Calculated properties

[GGA-PBEsol] GeSi7 (space group R3m), -0.8% biaxial strain in the (0001) plane: conduction-band effective mass = 0.26 m₀
[PBEsol+D3] Al2Ga2P3As (space group Amm2), +2.4% uniaxial deformation along [010]: computed minimum direct band gap = 1.234 eV
[GGA-PBEsol] zinc blende ZnS, biaxial ε_∥ = +1%, (001) plane: strain-induced change in total energy = 1.044 meV atom⁻¹, mean biaxial stress (tension positive) = 0.898 GPa
[GGA-PBE] RuNiAl2 (space group P4/mmm), +3% biaxial strain in the (001) plane: volume per atom = 13.4 Å3/atom
[GGA-PBE] PbSnBa2O6 (space group P4/mmm): volume per atom = 15.6 Å3/atom
[GGA-PBEsol] Co3MgO4 (space group P2/m), -1.2% uniaxial deformation along [010]: d_max from Mg to its first coordination shell = 2.080 Å, average lateral strain = 0.342 %
[SCAN] alpha-Fe, +2.25% uniaxial deformation along [110]: N(E_F) = 0.863 states/eV per atom, average electron speed at the Fermi level = 4.095 10⁵ m/s, electron spin polarization in an energy window around E_F = -52.91 %, maximum site-projected spin moment = 2.546 μB [lab value: unstrained Fe (Im-3m): ordered moment 2.2 μB (for Fe, by neutron scattering)]
[PBE+U] Fe2SrF7 (space group C2): cell length a = 11.04 Å, unit cell dimension b = 10.24 Å, cell parameter along the c axis = 5.536 Å, β (conventional cell) = 119.6 deg
[GGA-PBEsol] ZrSrO3 (space group Pnma), +2.25% biaxial (001) strain at constant perpendicular cell length (remark: doubtful): strain-induced change in total energy = 14.69 meV atom⁻¹
[GGA-PBEsol] Ge2HfN4 (space group Cc): Voigt–Reuss–Hill shear modulus = 91.96 GPa, Young's modulus (Voigt–Reuss–Hill average) = 230.6 GPa, isotropic Poisson ratio (VRH) = 0.254, v_L (polycrystal) = 6.012 km s⁻¹, v_t (polycrystal) = 3.455 km s⁻¹
[GGA-PBE] TaMo5N6 (space group C2/m), +3% biaxial strain in the (001) plane, other dimensions held: near-Fermi-level density of states (DOS, window half-width ≈ 0.4 eV) = 0.437 states/eV per atom
[PBE+D3(BJ)] W3MoSe8 (space group Pmm2), +1.5% biaxial strain in the (010) plane: cell length a = 3.330 Å, unit cell dimension b = 12.70 Å, cell parameter along the c axis = 5.767 Å, mass density = 8.710 g/cm3, mean distance to the closest neighbouring atom = 2.543 Å, min. Mo–1NN distance = 2.540 Å
[PET-MAD-S 1.6 (machine-learned potential)] AlIn2Sb2As (space group P3m1): lowest ω_opt(Γ) (< 0 if imaginary) = 32.57 cm⁻¹
[GGA-PBE] Zn3MgO4 (space group Amm2), +2.25% uniaxial deformation along [001]: strain-induced change in total energy = 2.196 meV atom⁻¹, axial stress under uniaxial loading (tensile positive) = 2.585 GPa
[PET-MAD-S 1.6 (machine-learned potential)] Nb2Ta2CN3 (space group Cm): bulk modulus K = 275 GPa
[SevenNet-l3i5 (machine-learned potential)] Hf2ZrSnS8 (space group R3m): Voigt–Reuss–Hill shear modulus = 23.56 GPa, Young's modulus (Voigt–Reuss–Hill average) = 62.88 GPa, stiffness matrix element C11 = 124.4 GPa, stiffness matrix element C12 = 54.98 GPa, stiffness matrix element C13 = 53.63 GPa, stiffness matrix element C33 = 56.86 GPa
[SevenNet-l3i5 (machine-learned potential)] MgNaSb (space group P4/nmm), -3.6% biaxial (001) strain at constant perpendicular cell length (remark: without LO-TO splitting): highest-frequency Γ mode without LO–TO splitting = 237 cm⁻¹
[TPSS] SiC (space group Cm): E_f = 0.26 eV atom⁻¹ [lab value: SiC (phase not stated): formation enthalpy -65.3 kJ/mol (298 K)]
[PET-OMat-S (machine-learned potential)] CoVSi (space group F-43m), biaxial ε_∥ = +3%, (001) plane: volume per atom = 13.8 Å3/atom [lab value: unstrained CoVSi (Pnma): volume 12.23 Å³/atom (293 K, diffraction)]
[GW (G0W0@PBE)] Sr2CsAsCl2 (space group P-6m2), +0.75% shear, axes [0001] and [1-100]: computed energy band gap = 1.07 eV
[GGA-PBEsol] Pb2TiCrO6 (space group P4/mmm): near-Fermi-level density of states (DOS, window half-width ≈ 0.2 eV) = 0.312 states/eV per atom, electron spin polarization in an energy window around E_F = 99.99 %, maximum site-projected spin moment = 1.879 μB
[HSE06@PBE] WMoO6 (space group Amm2): computed energy band gap = 2.99 eV
[revPBE] Ti8C5 (space group R-3m), at 8 GPa: near-Fermi-level density of states (DOS, window half-width ≈ 0.4 eV) = 0.486 states/eV per atom
[MS2] HfSnS2Se2, sheet (remark: doubtful): EA = 6.14 eV